{"formula": "Zn4Te3Se", "sg": "R3m", "xc": "r2SCAN", "phonon thermal conductivity κph in the direction where it is highest, from the Boltzmann equation with r2SCAN at 300 K [W/(m K)]": 10.22}
{"formula": "GaMnFe₂", "sg": "P4/mmm, tetragonal", "xc": "r2SCAN", "theoretical density [g/cm³]": 7.78, "decomposition energy (negative if stable) [meV atom⁻¹]": 30, "atomization energy per atom [eV per atom]": 3.96, "electronic DOS g(EF) [per eV per atom]": 0.57}
{"formula": "Sc2GaC", "sg": "P63/mmc", "xc": "r2SCAN", "shear modulus [GPa]": 56, "Young's modulus E [GPa]": 139}
{"formula": "Ti₂ScN₂", "sg": "C2/m, monoclinic", "case": "(201)-oriented surface", "xc": "r2SCAN", "work function Φ [eV]": 2.7}
{"formula": "YVNi2Sn2", "sg": "R3m", "xc": "AMSET without the carriers' screening of phonons (r²SCAN's bands fitted to HSE06's, with spin-orbit coupling)", "POP share of the total hole scattering rate at 600 K (pure crystal) [%]": 81, "AMSET p-type PF_best/PF_worst at 600 K and the optimal doping for the best axis": 2.6, "peak thermoelectric power factor (PF) for holes along the most favorable axis calculated with AMSET at 600 K [μW/(cm K²)]": 85.2, "AMSET-predicted p-type electrical conductivity at a carrier density of 10¹⁹ cm⁻³ and T = 600 K [S/cm]": 33, "hole mobility at p = 10¹⁹ cm⁻³ and 600 K (AMSET) [cm2/V·s]": 20}
{"formula": "trirutile Fe₂TeO₆", "case": "(110)-oriented surface", "xc": "r2SCAN", "ionisation energy [eV]": 7.1}
{"formula": "Os", "sg": "P6₃/mmc, hexagonal", "xc": "r2SCAN", "cell volume per atom [Å³/atom]": 14, "lab value": "volume = 13.98 Å³/atom (diffraction)"}
{"formula": "Pt₃Pr₇", "sg": "P6₃mc, hexagonal", "xc": "r2SCAN", "relative width of the superconducting gap distribution on the Fermi surface (r2SCAN functional) [%]": 15, "ξ0 (clean limit, r2SCAN) [nm]": 106, "clean-limit London penetration depth (r2SCAN) [nm]": 139, "λ⟨ω²⟩ [meV²]": 52.5, "logarithmic average phonon frequency ω_log in r2SCAN [meV]": 7.6}
{"formula": "CrAl₃Zn₂O₈", "sg": "R3̄m, rhombohedral", "xc": "Boltzmann equation in r²SCAN+U", "remark": "without scattering by spins", "r2SCAN+U Boltzmann-transport phonon thermal conductivity anisotropy factor (highest/lowest direction) at T = 300 K": 1.15, "minimum over directions of the lattice thermal conductivity κl at 300 K from Boltzmann transport using r2SCAN with a Hubbard U correction [W/(m K)]": 30.24, "average lattice thermal conductivity at 300 K (r2SCAN+U) [W/(m K)]": 31.72}
{"formula": "Be₃Co₄B", "sg": "P4/mmm, tetragonal", "xc": "r²SCAN, for the best-conducting or the mean polarisation", "remark": "above a zero of ε1 at 1.69 eV that is too damped to count", "lowest plasmon energy for the electric field along the most conductive direction or averaged over directions [eV]": 17.55}
{"formula": "huntite-type YGa₃B₄O₁₂", "sg": "R32, rhombohedral", "xc": "r²SCAN with independent particles and HSE06's gap, at 589 nm", "double refraction at 589 nm (if that is longer than the direct-gap wavelength)": 0.063, "real part of the refractive index at 589 nm (provided the direct gap exceeds the photon energy)": 1.79}
{"formula": "Pd₄SrSb₂", "sg": "P4₂/mnm, tetragonal", "xc": "r²SCAN+rVV10", "formation enthalpy [eV per atom]": -0.7}